monoclinic lutetium yttrium nickel silicide LuYNi₄Si₄ (No. 12), (001) biaxial strain, ε = -1.5% | SevenNet-l3i5 (machine-learned potential) | strain energy: 5.316 meV per atom | average of the two in-plane principal stresses (tension taken as positive): -3.936 GPa
Cd6Se5Te (Cm), -0.8% biaxial strain in the (100) plane | DFT (LDA) (remark: doubtful: the gap is so narrow that the bands may be inverted) | average electron effective mass: 0.04 m_e
cubic Ti (No. 225), (110) biaxial strain, ε = -3% | EAM (force field) | volume per atom: 17 Å3/atom; vs lab value: unstrained Ti (P63/mmc): volume 17.66 Å³/atom (diffraction)
cubic Cu₄OS (No. 215), +2% [111] uniaxial strain, lateral dimensions fixed | DFT-PBEsol | calculated band gap: 1.2 eV
La4Rh3 (I-43d), +1.5% biaxial strain in the (110) plane | MACE-MPA-0 (machine-learned potential) | volume per atom: 26 Å3/atom; vs lab value: unstrained La4Rh3 (I-43d): volume 25.70 Å³/atom (diffraction)
BC8 Sn, +2% [001] uniaxial strain, lateral dimensions fixed | DFT-PBEsol | DOS near EF (about ±0.2 eV): 0.305 states/eV per atom | strain energy: 2.517 meV per atom | σ (uniaxial, tension positive): 1.255 GPa
cubic BaZrO₃, -1.2% axial strain in the [001] direction | DFT-PBEsol | crystallographic density Dx: 6.285 g/cc | average nearest-neighbor distance ⟨dNN⟩: 2.258 Å | shortest Zr nearest-neighbour distance: 2.070 Å | longest center-to-vertex distance in the Zr coordination polyhedron: 2.101 Å | average lateral strain: 0.251 %; vs lab value: unstrained BaZrO3 (cubic, Pm-3m): density 6.26 g/cm³ (theoretical density)
tetragonal magnesium aluminum titanium oxide MgAl₂TiO₆ (No. 123) | SCAN | hole effective mass mh* harmonically averaged over directions: 0.700 m_e
cubic Cu₃N, -1.2% axial strain in the [001] direction | DFT-PBEsol | minimum optical phonon frequency ω_min at the Γ point (imaginary modes negative): 87.28 cm^-1
rhombohedral In₂CN (No. 166), lattice fixed to that of Sc₂CN | PET-OMat-S (machine-learned potential) | incompressibility: 221 GPa
hexagonal intermetallic Ag₃Ni₂In (No. 187), (0001) biaxial strain, ε∥ = +2%, ε⊥ = 0 | SevenNet-l3i5 (machine-learned potential) | strain energy: 8.770 meV per atom | average of the two in-plane principal stresses (tension taken as positive): 4.030 GPa
In3AlP4 (R3m), +2% biaxial strain in the (0001) plane, other dimensions held | PBE+D4 | calculated minimum vertical band gap: 0.880 eV; vs lab value: In3AlP4 (alloy, P63mc): band gap 2.05 eV (nanostructure, 300 K, cathodoluminescence)
BaSrHfTiO6 (F-43m) | DFT-PBE (remark: without LO-TO splitting) | ω_max(Γ): 785 cm^-1
monoclinic intermetallic TiTaAg₂ (No. 10) | PET-OMat-S (machine-learned potential) | polycrystalline shear modulus in the Voigt-Reuss-Hill approximation: 34.17 GPa | isotropic Young's modulus in the Voigt–Reuss–Hill (VRH) scheme: 93.89 GPa | VRH Poisson's ratio: 0.374 | aggregate compressional wave velocity VP: 4.012 km s⁻¹ | transverse sound velocity vt of the polycrystalline aggregate: 1.800 km s⁻¹ | Debye temperature (elastic): 232.8 K
trigonal GeSi₂ (No. 156), +1% axial strain in the [0001] direction | GFN1-xTB (tight binding) | volume per atom: 23 Å3/atom
diamond (C), -1% axial strain in the [001] direction | GLLB-SC | calculated band gap: 5.0 eV; vs lab value: unstrained C (diamond, Fd-3m): band gap 5.45 eV
tetragonal potassium calcium vanadium oxide K₂CaV₄O₁₂ (No. 123) | PBE+U | net magnetic moment μ: 0.0 μB/atom
Ca4As2Se (P-6m2) | optB88-vdW | formation energy: -1.2 eV per atom
trigonal Cd₃Mg₃SSe₅ (No. 156) | MACE-MPA-0+D3(BJ) (machine-learned potential) | incompressibility: 47 GPa
rhombohedral scandium tantalum niobium selenide Sc₂TaNbSe₆ (No. 146), under 2 GPa pressure | PET-OMAD-S (machine-learned potential) | volume per atom: 21 Å3/atom
zinc telluride ZnTe, (001) biaxial strain, ε = -1.2% | Stillinger-Weber (force field) | strain energy: 1.765 meV per atom | average of the two in-plane principal stresses (tension taken as positive): -0.838 GPa
In4CN3 (Pm-3m), on the lattice of Hf4CN3 | DFT-PBE | DOS near EF (about ±0.2 eV): 0.287 states/eV per atom
triclinic HFeO₂ (No. 2) | DFT-PBEsol | lattice parameter along the a axis: 3.084 Å | unit cell dimension b: 3.756 Å | lattice constant c: 6.174 Å | crystallographic density Dx: 4.262 g/cc | average nearest-neighbor distance ⟨dNN⟩: 1.568 Å | shortest H nearest-neighbour distance: 1.209 Å; vs lab value: HFeO2 (goethite (α), Pnma): density 4264 kg/m³
hexagonal intermetallic MoPb₂ (No. 181), -0.75% axial strain in the [1-100] direction | DFT-PBEsol | lattice parameter along the a axis: 5.406 Å | lattice constant c: 7.562 Å | crystallographic density Dx: 13.21 g/cc | average nearest-neighbor distance ⟨dNN⟩: 2.954 Å | shortest Pb nearest-neighbour distance: 2.953 Å | longest center-to-vertex distance in the Pb coordination polyhedron: 3.774 Å
orthorhombic niobium manganese silicide NbMnSi₂ (No. 31) | DFT (LDA) | DOS near EF (about ±0.2 eV): 0.645 states/eV per atom | spin polarisation in the vicinity of the Fermi level: -1.00 % | maximum local spin moment: 1.026 μB
trigonal HgZn₃S₂Te₂ (No. 156) | PET-OMAD-S (machine-learned potential) | incompressibility: 53 GPa
trigonal copper lead aluminum sulfide CuPbAl₂S₅ (No. 156) | rev-vdW-DF2 | formation energy: -0.8 eV per atom
PbGeBr6 (P312) | MS2 (remark: doubtful: it includes the strain energy of another functional's geometry) | formation energy: -0.7 eV per atom
monoclinic tantalum oxide Ta₂O₅ (No. 12), (001) biaxial strain, ε = -1% | optB88-vdW | average electron effective mass: 0.46 m_e
trigonal tin silicide SnSi₅ (No. 156), lattice fixed to that of GeSi₅ | GFN1-xTB (tight binding) | incompressibility: 100 GPa
hexagonal intermetallic AuNiSn₂ (No. 187), (0001) biaxial strain, ε = -3.6% | AM05 | volume per atom: 19 Å3/atom
α-Sr₂CrO₄ (No. 139), under 6 GPa pressure | r2SCAN+rVV10 | volume per atom: 12 Å3/atom; vs lab value: Sr2CrO4 (Pna21) at ambient pressure: volume 14.80 Å³/atom (diffraction)